{"compound": "Mg2CdZn2O5", "space_group": "R3m", "method": "PBEsol", "theoretical minimum direct band gap [eV]": 0.593}
{"compound": "CaNa2H2Cl2", "space_group": "P4/mmm", "method": "r2SCAN+D3(BJ)", "theoretical minimum direct band gap [eV]": 3.185}
{"compound": "ordered Mg0.5Zn0.5O", "space_group": "R-3m", "system": "-1.5% isotropic strain within the (0001) plane", "lab value": "Mg0.5Zn0.5O (alloy, P63mc): band gap = 4.5 eV (film)", "method": "LDA", "theoretical minimum direct band gap [eV]": 3.291}
{"compound": "germanium(II) selenide (GeSe)", "system": "2D sheet, +2.4% uniaxial strain along the shortest lattice vector, other dimensions fixed", "method": "WC", "theoretical minimum direct band gap [eV]": 0.981}
{"compound": "PbCd2SSe2", "space_group": "I-4m2", "method": "r2SCAN", "theoretical minimum direct band gap [eV]": 1.449}
{"compound": "TeF4", "space_group": "P212121", "system": "+3% shear strain between [001] and [010]", "method": "HSE06@PBE", "theoretical minimum direct band gap [eV]": 5.213}
{"compound": "InGa2B2P5", "space_group": "I-4m2", "system": "+1% biaxial strain in the (001) plane, other dimensions held", "method": "revTPSS", "theoretical minimum direct band gap [eV]": 0.500}
{"compound": "intermetallic KMgBi", "space_group": "P4/nmm", "lab value": "band gap = 0.02 eV (single crystal, 5.2 K, scanning tunnelling spectroscopy)", "method": "HSE06", "theoretical minimum direct band gap [eV]": 1.086}
{"compound": "6H-SiC", "space_group": "P63mc", "lab value": "SiC (3C, F-43m): smallest direct gap = 5.8 eV (X5v-X1c critical point transition, assigned with band calculation, reflectivity)", "method": "r2SCAN", "theoretical minimum direct band gap [eV]": 3.562}
{"compound": "aluminium oxide (Al2O3)", "space_group": "R-3", "system": "ε = +2% along [0001], all other strain components zero", "lab value": "unstrained Al2O3 (α (sapphire), R-3c): band gap = 8.8 eV", "method": "HSE06", "theoretical minimum direct band gap [eV]": 7.570}
{"compound": "LuOBiS2", "space_group": "P4/nmm", "system": "lattice fixed to that of LaOBiS2", "method": "PBE+D3(BJ)-ATM", "theoretical minimum direct band gap [eV]": 0.900}
{"compound": "CdZnSeTe", "space_group": "P3m1", "method": "PBE0@PBE", "theoretical minimum direct band gap [eV]": 1.642}
{"compound": "β-trisilicon tetranitride", "system": "under 20 GPa pressure", "lab value": "Si3N4 (γ, spinel, Fd-3m) at ambient pressure: band gap = 5.05 eV", "method": "GFN1-xTB (tight binding)", "theoretical minimum direct band gap [eV]": 5.772}
{"compound": "Sc2Sn2S5 (scandium tin sulfide)", "system": "2D sheet", "method": "HSE06", "theoretical minimum direct band gap [eV]": 1.291}
{"compound": "Ba3Sn2", "space_group": "P43212", "method": "PBE0@PBE", "theoretical minimum direct band gap [eV]": 1.618}
{"compound": "ordered Sn0.5Ge0.5S2", "space_group": "I-4", "method": "PBE0@PBE", "theoretical minimum direct band gap [eV]": 3.740}